Formula, Symmetry, System, Method, Remark, Result, measured
Mg2LaPd2, I4/mmm, -, PET-OMat-S (machine-learned potential), -, bulk modulus 68 GPa, -
NiCl2, P63mc, -, DFT-LDA, -, average electron effective mass 0.97 mₑ, -
Al2Sc3Zn4, "C2/m, no. 12", "(010)-oriented surface, t_film = 4.3 Å", HSE, "doubtful: the cells may differ in a second way, such as a distortion that only some of them made, so their differences needn't come from the stated change", density of electronic states g(E) within roughly 0.2 eV on either side of the Fermi level 0.563 states/eV per atom, -
InNi3S2Sn, "R-3m, no. 166", -, HSE, -, density of electronic states g(E) within roughly 0.4 eV on either side of the Fermi level 0.276 states/eV per atom, -
La3LuO6, "R-3, no. 148", "neutral La_Lu (site 1 of 2), 40-atom supercell", DFT-LDA, -, computed largest energy gap near the Fermi level 3.486 eV; computed gap between the highest occupied and lowest unoccupied levels 3.486 eV, -
chalcopyrite As2MgSi, "I-42d, no. 122", "Ge_Si, substitution level 1/16", HSE, -, computed largest energy gap near the Fermi level 1.862 eV; computed gap between the highest occupied and lowest unoccupied levels 1.862 eV, undoped As2MgSi (I-42d): band gap = 1.83 eV
Fe4CoNi11, C2/m, "neutral Ni vacancy (site 2 of 5), 48-atom cell, from the pure elements", PET-OMat-S (machine-learned potential), -, formation enthalpy 1.73 eV, -
Cu3Au-type Pt3V, -, "Mg_Pt, 4.17% Mg doping", r²SCAN, "doubtful: the k-mesh, or the interpolation on it, may be too coarse", net spin magnetization integrated over the cell 11.81 μB, -
Cu3Ga6La2, "P-62m, no. 189", -, GGA-PBEsol, -, minimum optical phonon frequency ω_min at the Γ point (imaginary modes negative) 67.07 cm⁻¹, -
AgF2Rb, "R-3m, no. 166", -, GGA-PBEsol, -, bulk modulus 18 GPa, -
C2Si7Sn, "Cm, no. 8", "neutral Va_Si (site 2 of 7), 30-atom supercell", rMS-RPBEl, -, density of electronic states g(E) within roughly 0.4 eV on either side of the Fermi level 0.091 states/eV per atom, -
Ti2GaN, -, "(11-20) film, about 9 Å thick (on the ordered crystal's own axes), with Hf for the outermost Ti", GGA-PBEsol, -, density of electronic states g(E) within roughly 0.2 eV on either side of the Fermi level 0.581 states/eV per atom; spin polarization P close to the Fermi level 4.73 %; maximum local spin moment 0.037 μB, -
Ag3NaS2, "Fd-3m, no. 227", -, rev-vdW-DF2, -, computed largest energy gap near the Fermi level 0.927 eV; computed gap between the highest occupied and lowest unoccupied levels 0.927 eV, -
Mo7Nb, "R-3m, no. 166", "neutral Va_Mo (site 3 of 3), 32-atom supercell", r²SCAN+SOC, -, density of electronic states g(E) within roughly 0.4 eV on either side of the Fermi level 0.586 states/eV per atom, -
Co2MgO3, "Immm, no. 71", -, BEEF-vdW, not the ground state; doubtful: it includes the strain energy of another functional's geometry, enthalpy of formation -1.34 eV atom⁻¹, -
WAlO4, C2/m, "Ir substituting for W, 1 in 6", r²SCAN, -, net spin magnetization integrated over the cell 1 μB; maximum local spin moment 0.466 μB, -
S2SnTe2Zr, "P3m1, no. 156", -, HSE06+D3(BJ), -, density of electronic states g(E) within roughly 0.4 eV on either side of the Fermi level 0.220 states/eV per atom, -
Ge3Ta4V, "C2/c, no. 15", "neutral Ge_Ta, 32-atom supercell", GGA-PBEsol, -, density of electronic states g(E) within roughly 0.4 eV on either side of the Fermi level 0.559 states/eV per atom, -
CoSn2, I4/mcm, -, r²SCAN, -, density of electronic states g(E) within roughly 0.4 eV on either side of the Fermi level 0.509 states/eV per atom, -
FPrS, "P4/nmm, no. 129", "(100)-oriented surface, t_film = 5.8 Å", GGA-PBEsol, -, maximum local spin moment 1.919 μB, -
Pt5SSe4Te5, "P3m1, no. 156", "neutral Cu_i, 45-atom supercell", MGGAC, -, density of electronic states g(E) within roughly 0.4 eV on either side of the Fermi level 0.338 states/eV per atom, -
CoRu8, C2/m, -, WC, -, density of electronic states g(E) within roughly 0.4 eV on either side of the Fermi level 1.135 states/eV per atom, -
Pd2V3, "I4/mmm, no. 139", "W_V (13-fold site), substitution level 1/15", GGA-PBEsol, -, density of electronic states g(E) within roughly 0.4 eV on either side of the Fermi level 0.876 states/eV per atom, -
Si6VW2, "I4/mmm, no. 139", "(110)-oriented surface, t_film = 4.5 Å", GGA-PBEsol, -, density of electronic states g(E) within roughly 0.2 eV on either side of the Fermi level 0.865 states/eV per atom, -